With rVV10, we obtain for vanadium(III) chloride [C2/m, No. 12] a volume of 22 Å³ per atom. Experiment gives VCl3 (R-3) a volume of 22.62 Å³/atom (diffraction).

Calculations on PtCo$_{3}$B$_{2}$ [Fmm2, No. 42] with SOGGA yield a magnetic moment of 0.5 μB per atom.